DFT results

[r2SCANh] Mg2Ga2(CN2)5 (space group P-1): V/N = 11.0 Å³ per atom
[r2SCAN+rVV10] ZrNbFeCoSnTe (space group R3m): V/N = 17.8 Å³ per atom
[HSE06+D3] RaGeAs2 (space group P2_1/c): V/N = 28.6 Å³ per atom
[DFT (r2SCAN)] Ag5Zn3Al3 (space group P3m1): V/N = 16.5 Å³ per atom
[DFT (r2SCAN)] Cs2SrGeO4 (space group P21/c): V/N = 20.2 Å³ per atom
[DFT (r2SCAN)] ScS (scandium monosulphide) (space group P6_3/mmc): V/N = 18.0 Å³ per atom; vs lab value: ScS (Fm-3m): volume = 17.23 Å³/atom (diffraction)
[DFT (r2SCAN)] NdB3O6 (space group C2/c): V/N = 10.2 Å³ per atom; vs lab value: volume = 10.36 Å³/atom (diffraction)
[r2SCAN+rVV10] Pb3GeTe4 (space group I-43m): V/N = 33.5 Å³ per atom
[r2SCAN+rVV10] NaBa8Sb7O24 (space group I-4m2): V/N = 14.7 Å³ per atom
[r2SCAN+rVV10] Cd2AuGaTe4 (space group I-42m): V/N = 32.0 Å³ per atom
[r2SCAN+rVV10] MgSe2O5 (magnesium diselenite) (space group Pbcn): V/N = 13.2 Å³ per atom
[r2SCAN+rVV10] NH4In4IBr4 (space group P21/m): V/N = 24.1 Å³ per atom
[r2SCAN+rVV10] IrGa2 (space group Fm-3m): V/N = 16.8 Å³ per atom; vs lab value: IrGa2 (Cmcm): volume = 15.32 Å³/atom (diffraction)
[HSE06+D3] KCdGaAs2 (space group Pnma): V/N = 24.2 Å³ per atom
[r2SCAN+rVV10] MgTlSb (space group P4/nmm): V/N = 29.0 Å³ per atom
[r2SCAN+rVV10] K2InAlSn4 (space group Cc): V/N = 30.4 Å³ per atom